## AuScS2 [R-3m], (01-12) surface
r2SCAN results
ionization potential: 5.95 eV

## Ac2O2Te(103) surface [I4/mmm, no. 139]
r2SCAN+rVV10 results
ionization potential: 3.65 eV

## Cs2S2O5 [P21/m], (001) surface
r2SCAN+rVV10 results
ionization potential: 4.64 eV

## WOF4 [I4/m], (001) surface
r2SCAN+U+rVV10 results
ionization potential: 10.28 eV

## BaS2(0001) surface [P63/mmc, no. 194]
r2SCAN+rVV10 results
ionization potential: 5.23 eV

## Pb3MoO6(001) surface [C2/c, no. 15]
r2SCAN results
ionization potential: 6.03 eV

## zincblende InP(110) surface [F-43m, no. 216]
r2SCAN+rVV10 results
ionization potential: 5.41 eV
measured: ionisation energy 5.85 eV ((110) face, photoemission)

## BeVF4(110) surface [Cmcm, no. 63]
r2SCAN+rVV10 results
ionization potential: 4.20 eV

## MgAl2Ti3O10(01-2) surface [P-1, no. 2]
r2SCAN results
ionization potential: 7.50 eV

## BiNbO4(11-1) surface [P2/c, no. 13]
r2SCAN results
ionization potential: 6.89 eV

## Ba3SnS(100) surface [Pnma, no. 62]
r2SCAN+rVV10 results
ionization potential: 1.84 eV

## VO2F [Pmmn], (110) surface
r2SCAN+rVV10 results
ionization potential: 9.23 eV

## CoGeTe(100) surface [P21/c, no. 14], ISPIN = 1
r2SCAN+rVV10 results
ionization potential: 5.00 eV

## paracostibite CoSbS(001) surface, ISPIN = 1
r2SCAN results
ionization potential: 5.29 eV

## TlYSe2(0001) surface [R-3m, no. 166]
r2SCAN+rVV10 results
ionization potential: 4.22 eV

## ZnBe26O27 [F-43m], (110) surface
r2SCAN results
ionization potential: 7.28 eV